Compound	Symmetry	Case	Functional	Volume [Å³ per atom]	experiment
MgAgAs-type LuNiSb	-	-	PET-OMat-S+D3(BJ) (machine-learned potential)	19.7	volume = 20.04 Å³/atom (diffraction)
WRu	P4/mmm, #123	-	PET-OMat-S (machine-learned potential)	15.0	-
CdS	Cmcm	-	vdW-DF2	25.3	CdS (F-43m): volume = 24.81 Å³/atom (diffraction)
NaCl-type cesium fluoride	-	-	optB86b-vdW	26.8	volume = 27.11 Å³/atom (diffraction)
silver indium molybdate	I-4, #82	20 GPa	CHGNet 0.3.0 (machine-learned potential)	11.0	-
La2PtZn	P4/mmm, #123	-	PET-OMat-S (machine-learned potential)	25.9	-
Zr2GaBiTe2	P-4m2, #115	-	GGA-PBEsol	23.1	-
Mg5ZnO6	Amm2, #38	-	MACE-MPA-0 (machine-learned potential)	11.3	-
α-zinc phosphide	P42/nmc, #137	(100) in-plane biaxial strain of +1.5%	PET-OMat-S (machine-learned potential)	19.2	unstrained Zn3P2 (P42/nmc): volume = 18.59 Å³/atom (diffraction)
rutile titanium dioxide	P42/mnm, #136	(001) in-plane biaxial strain of +2.25%	r2SCAN meta-GGA	10.8	unstrained TiO2 (P42/mnm): volume = 10.41 Å³/atom (diffraction)
Cd6S3SeTe2	P3m1	-0.75% uniaxial strain along [11-20]	GGA-PBEsol	28.3	-
Pb2SSe	R-3m, #166	-	GGA-PBE	28.5	-
LiRuSn4	I4/mcm, #140	-	GGA-PBE	21.2	volume = 20.43 Å³/atom (diffraction)
PtSiCSn	P3m1, #156	(0001) in-plane biaxial strain of -0.75%	optB88-vdW	16.7	-
Nb4CO3	Pmmm, #47	-	SevenNet-0 (machine-learned potential)	11.6	-
La2Pd2ZnSn	Pc, #7	(100) in-plane biaxial strain of -1.2%	GGA-PBEsol	22.7	-